[HSE06] Cr₂V₃N₃ in I4/mmm, No. 139: calculated band gap = 0.00 eV
[G0W0 with spin-orbit coupling] AsSe₂ in P2₁, No. 4: calculated band gap = 1.19 eV
[r2SCAN+U] Gd4Mo4O11 in Pbam: calculated band gap = 1.48 eV
[HSE06] ordered Ba₁.₅Ca₀.₅SiO₄ in P3̄m1, No. 164: calculated band gap = 6.40 eV
[r2SCAN+rVV10] LiHgBi in F4̄3m, No. 216: calculated band gap = 0.00 eV
[r2SCANh] Cs₉In₅Si₇O₂₆ in P1, No. 1: calculated band gap = 2.80 eV
[r2SCAN+rVV10] Zr₂OSe₃ in P2₁/m, No. 11: calculated band gap = 0.49 eV
[r2SCAN] NbGe₃ in P2, No. 3: calculated band gap = 0.00 eV
[r2SCAN] BaSrZrO₄ in Pmmn, No. 59: calculated band gap = 4.06 eV
[HSE06] hexagonal La2O3 in P-3m1: calculated band gap = 5.29 eV [experiment: band gap 5.4 eV (single crystal, optical absorption edge)]
[HSE06] MgZnGa₂AlAs₃S₂ in R3m, No. 160: calculated band gap = 1.47 eV
[r2SCANh] lanthanum orthoniobate in P2₁/c, No. 14: calculated band gap = 4.63 eV [experiment: LaNbO4 (C2/c): optical gap 4.35 eV (from a fit that allows for excitons, at an unstated temperature, by diffuse reflectance, on a powder)]